- GaCl (Cmcm), -0.8% uniaxial strain along [001]: r²SCAN+D3(BJ) (remark: doubtful: it relaxed to a cell whose proportions differ from the given one's by over 8%; without LO-TO splitting) highest optical phonon frequency at Γ 339 cm-1
- Al2As6Ga3In (Cm): DFT-HSE06 calculated density 4.809 g/cc, mean NN distance 2.469 Å, a-axis lattice constant 21.15 Å, unit-cell parameter b 4.066 Å, c-axis lattice parameter 7.045 Å, ∠(a, c) of the conventional cell 109.4 degrees
- Al2As4Ga5Sb3 (R3m), -1% (10-10) biaxial strain: SevenNet-0 (machine-learned potential) lowest optical phonon frequency at Γ (imaginary shown as negative) 22.43 cm-1
- ScY2 (Cmcm), at the lattice parameters of La2Sc: DFT-r2SCAN D(E) averaged from about 0.4 eV below to about 0.4 eV above EF 1.794 states/eV per atom, isotropically averaged Drude plasma energy 2.915 eV, orientationally averaged ρλ figure of merit 13.08 10⁻¹⁶ Ω m²
- Ti2W (I4/mmm), +1.5% (001) biaxial strain: vdW-DF2 (remark: without LO-TO splitting) highest optical phonon frequency at Γ 262 cm-1
- Nb (Fd-3m): TPSS (remark: doubtful: it includes the strain energy of another functional's geometry) structural energy difference ΔE relative to the bcc phase 175.1 meV/atom
- ZrPt2S2Se4 (C2/m): rVV10 electron effective mass 0.73 m_0
- CoZnZr (Cmcm), +1.6% strain applied along the [001] axis: DFT-r2SCAN calculated band gap Eg 0.00 eV
- BaCa3Si8 (R32): PET-MAD-S 1.6 (machine-learned potential) volume 22.3 Å3/atom
- H4KNa3Pt2 (P-4m2): DFT (LDA) electron effective mass 0.32 m_0
- B8 aluminium arsenide, +1% strain applied along the [0001] axis: WC D(E) averaged from about 0.2 eV below to about 0.2 eV above EF 0.209 states/eV per atom, Fermi-surface average of vF 6.597 10⁵ m/s
- Ge2Nb2TaTi (P4mm): PBEsol+SOC calculated band gap Eg 0.00 eV
- GaRu3Ti2 (P4/mmm): revTPSS (remark: doubtful) D(E) averaged from about 0.2 eV below to about 0.2 eV above EF 0.444 states/eV per atom
- CdHSbSr (P3m1): DFT (LDA) volume 22.0 Å3/atom
- Al3GaN4 (P-43m), -0.75% (001) biaxial strain: DFT-HSE06 calculated band gap Eg 4.61 eV; vs experiment: Al0.75Ga0.25N (alloy, wurtzite, P63mc): band gap 5.25 eV (film, 300 K, deep-UV photoluminescence)
- CdHgSe3Zn (Imm2): SCAN (remark: doubtful: it includes the strain energy of another functional's geometry) formation energy per atom -0.54 eV/atom